First-principles data

Q: What does r²SCAN give for ZnRhF6(0001) in R-3, rhombohedral (top layer half a layer of Zn, then 3 F, from the bulk band edges)?
A: The ionization potential is 8.61 eV.

Task: estimate the HSE06 result for MnGeO4(100) in Cmmm, orthorhombic (top layer O, then MnGeO2, from the bulk band edges).
Answer: ionization potential 9.06 eV

Task: estimate the HSE06 result for the (10-11) surface of Ba3Mn2IrO9 in R-3m (ending in half a plane of BaO over Ba, from the bulk band edges).
Answer: ionization potential 3.98 eV

Q: What does HSE06 give for Ba3B6O11F2(10-1) in P21, monoclinic (top layer O, then Ba, O and B, from the bulk band edges)?
A: The ionization potential is 6.48 eV.

Task: estimate the HSE06 result for a (121) slab of SrTiO3 (strontium titanate) in Imma, orthorhombic (top layer O, then SrTiO, from the bulk band edges).
Answer: ionization potential 7.13 eV
Experimentally, SrTiO3 (cubic perovskite, Pm-3m) has an ionisation energy of 7.5 eV ((001) face, photoelectron spectroscopy).

Task: estimate the r²SCAN result for Sr2Ge3O8(110) in C2/m, monoclinic (top layer O, then O and SrGe, from the bulk band edges).
Answer: ionization potential 6.45 eV

Task: estimate the r²SCAN+rVV10 result for the (112) surface of InAlSb2 in P-4m2 (ending in InAlSb2 over InAlSb2, from the bulk band edges).
Answer: ionization potential 4.84 eV

Task: estimate the r²SCAN+rVV10 result for Hg2ZnTe3(010) in Cc, monoclinic (top layer HgTe, then HgTe, from the bulk band edges).
Answer: ionization potential 5.13 eV

Q: What does HSE06 give for Ba2Sn(100) in Pnma, orthorhombic (top layer Ba, then Ba, from the bulk band edges)?
A: The ionization potential is 1.97 eV.

Q: What does HSE06 give for Cs2GeSe4(11-1) in C2/m, monoclinic (top layer Cs, then Se, from the bulk band edges)?
A: The ionization potential is 4.64 eV.

Task: estimate the HSE06 result for the (01-11) surface of Fe2ScF9 in P-3m1 (ending in half a plane of F over Fe2ScF6, from the bulk band edges).
Answer: ionization potential 11.97 eV

Task: estimate the HSE06 result for the (10-11) surface of Ba2Zr7O16 in R-3 (ending in Zr over O, from the bulk band edges).
Answer: ionization potential 5.67 eV

Task: estimate the r²SCAN+U result for the (10-1) surface of WP3O9 in Cc (ending in P over O, from the bulk band edges).
Answer: ionization potential 5.44 eV

Task: estimate the HSE06 result for 57R-silicon carbide(10-14) (top layer Si (out of Si4C4), then C (out of SiC), Si (out of SiC), half a layer of Si4C4, 2 C (out of SiC2), 2 Si, C, Si, half a layer of C, SiC (out of Si2C) and Si, from the bulk band edges).
Answer: ionization potential 6.13 eV
Measurements on SiC (phase not stated) find an ionisation energy of 6.46 eV (p-type; sum of electron affinity and band gap).

Task: estimate the r²SCAN result for BaNi2S4(001) in P21/m, monoclinic (top layer Ba (out of BaS), then S (out of BaS) and S, from the bulk band edges).
Answer: ionization potential 2.94 eV

Task: estimate the HSE06 result for the (11-20) surface of CdIn4As4S in R3m (ending in CdIn4As4S over CdIn4As4S, from the bulk band edges).
Answer: ionization potential 5.18 eV

Task: estimate the r²SCAN result for a (101) slab of BaMn2As2 (barium manganese arsenide) in I4/mmm, tetragonal (top layer As, then Mn, from the bulk band edges).
Answer: ionization potential 4.54 eV

Q: What does HSE06 give for BaCaSn(100) in Pnma, orthorhombic (top layer Ba, then Ca, from the bulk band edges)?
A: The ionization potential is 2.21 eV.

Q: What does HSE06 give for lutetium nickelate perovskite(010) in P21/c, monoclinic (top layer 2 O, then Lu, from the bulk band edges)?
A: The ionization potential is 6.32 eV.

Q: What does r²SCAN+U give for a (10-1) slab of Ca2MnAl2Si3O12(OH) in P21/m, monoclinic (top layer half a layer of Al, then O, from the bulk band edges)?
A: The ionization potential is 6.20 eV.

Task: estimate the HSE06 result for the (101) surface of Cu2InBSe4 in I-4 (ending in Cu over Se, from the bulk band edges).
Answer: ionization potential 5.62 eV

Task: estimate the r²SCAN result for Ba3ZrSn2O9(10-10) in P-3m1, trigonal (top layer half a layer of O, then BaSnO, 2 O and BaZrO, from the bulk band edges).
Answer: ionization potential 6.40 eV

Task: estimate the HSE06 result for PtAsP(100) in P213, cubic (top layer AsP, then Pt, from the bulk band edges).
Answer: ionization potential 5.73 eV

Q: What does r²SCAN give for Rb3MnH5(110) in I4/mcm, tetragonal (top layer half a layer of Rb2H2, then Rb, from the bulk band edges)?
A: The ionization potential is 3.81 eV.